Computed values

PET-OMat-S (machine-learned potential) run on Bi3InTe6 (space group Cmc21) finished: volume = 37.0 Å³ per atom
DFT-PBEsol run on In4AlAs5 (space group I-4, no. 82) finished: volume = 27.0 Å³ per atom
DFT-r2SCAN run on Mg3SSe2 (space group Immm, no. 71) finished: volume = 19.5 Å³ per atom
DFT-r2SCAN run on Pd3Pt3Pb14 (space group R3m, no. 160) finished: volume = 25.4 Å³ per atom
DFT-PBEsol run on CsSnSbBr6 (space group P312, no. 149) finished: volume = 42.2 Å³ per atom
DFT-PBEsol run on HfAgZn (space group I4mm, no. 107) finished: volume = 17.0 Å³ per atom
HSE06+D3 run on HfZr3Se8 (space group R-3m, no. 166) finished: volume = 26.6 Å³ per atom
DFT-PBEsol run on Ti4In3 (space group P63/m) finished: volume = 18.5 Å³ per atom
SCAN+rVV10 run on Mg3S2Se (space group Cc, no. 9) finished: volume = 23.4 Å³ per atom
PET-MAD-S 1.6 (machine-learned potential) run on ScZr4Cu (space group P4/mmm, no. 123) finished: volume = 21.7 Å³ per atom
DFT-r2SCAN run on YZr5Zn6 (space group Immm, no. 71) finished: volume = 18.9 Å³ per atom
r2SCAN+D3(BJ) run on In4SeS7 (space group Cm) finished: volume = 23.1 Å³ per atom
DFT-HSE06 run on Mg2SiO4 (space group Fddd, no. 70) finished: volume = 10.4 Å³ per atom [expt.: Mg2SiO4 (Pnma): volume 10.34 Å³/atom (296 K, diffraction)]
DFT-PBEsol run on LiLuSe2 (space group R-3m) finished: volume = 21.3 Å³ per atom
rev-vdW-DF2 run on Cu2WSe4 (space group P-42m) finished: volume = 23.9 Å³ per atom
DFT-PBEsol run on CaBe2N2 (space group I4/mcm, no. 140) finished: volume = 10.3 Å³ per atom [expt.: volume 10.64 Å³/atom (diffraction)]